Computed values

1. rhombohedral Mn$_{3}$O$_{2}$(SO$_{4}$) (#146): r2SCAN+U formation energy per atom -1.75 eV/atom
2. trigonal Zn$_{3}$SeS$_{2}$ (#144): HSE06 theoretical E$_{gap}$ 3.01 eV
3. tetragonal Rb$_{2}$AgFeCl$_{6}$ (#87), transition: Néel: HSE06 fit to orders, Monte Carlo T_N from exchange constants fitted to HSE06 energies of spin configurations 22 K
4. Zr2SiN4 (P-4m2): r2SCAN crystal density 5.32 g cm⁻³, formation energy ΔE$_{cp}$ relative to the most competing phases 164 meV atom⁻¹, cohesive energy 6.50 eV/atom, Fermi-level density of states 0.26 per eV per atom
5. trigonal AuInMoS$_{4}$ (#147): r2SCAN+rVV10 magnetic moment per atom 0.00 μ_B/atom
6. tetragonal MgMn$_{3}$P$_{2}$ (#129): a learned potential, on a structure that the potential relaxed and DFT didn't MLIP-relaxed volume (no DFT relaxation) 13.82 A^3/atom, MLIP formation energy (MLIP-relaxed structure, no DFT relaxation) -0.491 eV/atom, MLIP energy above competing phases (MLIP-relaxed structure, no DFT relaxation) 95 meV atom⁻¹
7. orthorhombic strontium plumbate: HSE06 theoretical direct band gap 1.38 eV, theoretical E$_{g}$ (with SOC) 1.36 eV; vs experiment: band gap = 1.76 eV (optical)
8. Ga4O5 (Cm): r2SCAN theoretical E$_{gap}$ 0.00 eV
9. delta-tungsten mononitride: r2SCAN crystal density 16.13 g cm⁻³, cohesive energy 6.53 eV/atom, Fermi-level density of states 0.492 per eV per atom; vs experiment: density = 15940 kg/m³, or 15.94 g/cm³ (hexagonal)
10. tetragonal CoGa$_{4}$Al(100) slab (#140), without spin polarization: r2SCAN surface energy γ 1.06 J/m^2
11. hexagonal LiFe$_{6}$P$_{4}$ (#187): r2SCAN formation energy per atom -0.39 eV/atom
12. HfTe (I41md), (116) surface: r2SCAN surface energy γ 1.07 J/m^2